DFT results

We ran HSE06@PBE on zincblende BeS [F-43m, cubic] and found that its calculated Eg is 4.05 eV. In the lab, it shows a band gap of 5.5 eV.
We ran PET-MAD-S 1.6 (machine-learned potential) on hexagonal ZnTe [P63mc, hexagonal] (-2.4% (0001) biaxial strain) and found that its average lattice thermal conductivity at 300 K is 29.53 W/(m·K), its phonon thermal conductivity κph in the plane normal to c at 300 K is 29.25 W/(m·K), its lattice thermal conductivity κL along c at 300 K is 30.10 W/(m·K) and its orientation-averaged phonon thermal conductivity at 300 K for isotopically pure material is 31.09 W/(m·K). Experimentally, unstrained ZnTe (F-43m) has a thermal conductivity of 18 W/(m K) (300 K). Experimentally, unstrained ZnTe (cubic, F-43m) has a thermal conductivity of 0.18 W/(cm K) (300 K).
When 2H-AlN (pressurized to 8 GPa) is calculated with MEAM (force field), the lowest Γ-point phonon frequency excluding acoustic modes (imaginary reported as negative) is 196.0 cm-1.
When AlSb [F-43m] (at 2 GPa) is calculated with WC, the atomic volume is 28.5 Å3/atom. As measured, AlSb (F-43m) at ambient pressure has a volume of 28.86 Å³/atom (diffraction).
When cristobalite-type BPO4 is calculated with PET-OMAD-S (machine-learned potential), the compression modulus is 55 GPa. Measurements on BPO4 (I-4) find a bulk modulus of 56 GPa (powder, high-pressure X-ray diffraction).
We ran PBEsol on tetragonal MgF2 (uniaxially strained by -2% along [001]) and found that its average transverse strain is 0.563 %.
We ran PBEsol on Ca2ZnN2 [I4/mmm, tetragonal] (remark: without LO-TO splitting) and found that its top zone-centre optical mode is 679 cm-1.
When TaTiC [P3m1] is calculated with PET-OMAD-S (machine-learned potential) (remark: doubtful: the cell is unstable against strain in DFT), the Voigt–Reuss–Hill shear modulus is 94.85 GPa, the Hill-averaged Young's modulus is 242.1 GPa, the second-order elastic constant C11 is 377.7 GPa, the second-order elastic constant C12 is 88.35 GPa, the second-order elastic constant C13 is 91.59 GPa and the second-order elastic constant C33 is 325.8 GPa.
We ran r²SCAN on YGaN2 [P-4m2, tetragonal] (pressurized to 5 GPa) and found that its atomic volume is 14.2 Å3/atom.
We ran GW (G₀W₀@PBE) on half-Heusler YPtSb (pressurized to 2 GPa) and found that its calculated Eg is 0.90 eV. Experiment gives YPtSb (F-43m) at ambient pressure a band gap of 0.16 eV (high-temperature resistivity).
We ran GFN1-xTB (tight binding) on LiPd7 [Fm-3m, cubic] and found that its atomic volume is 15.3 Å3/atom.
We ran PBE on antifluorite Li2S and found that its compression modulus is 41 GPa. Experimentally, it has a bulk modulus of 52 GPa.
We ran PBEsol on VCoSi [F-43m, cubic] and found that its atomic volume is 12.8 Å3/atom. Experimentally, VCoSi (Pnma) has a volume of 12.23 Å³/atom (293 K, diffraction).
We ran PET-MAD-S 1.6 (machine-learned potential) on Hf2TiZrN4 [I-4m2] and found that its Voigt–Reuss–Hill shear modulus is 134.5 GPa, its Hill-averaged Young's modulus is 336.6 GPa, its second-order elastic constant C11 is 519.9 GPa, its second-order elastic constant C12 is 80.74 GPa, its second-order elastic constant C13 is 79.30 GPa and its second-order elastic constant C33 is 511.8 GPa.
We ran PBEsol on SrGaSiH [P3m1, trigonal] (-2% (0001) biaxial strain) (remark: doubtful) and found that its hole effective mass (harmonic mean over directions) is 0.792 m_0.
When NaRhO2 [R-3m, rhombohedral] is calculated with PBE, the lowest Γ-point phonon frequency excluding acoustic modes (imaginary reported as negative) is -101.5 cm-1.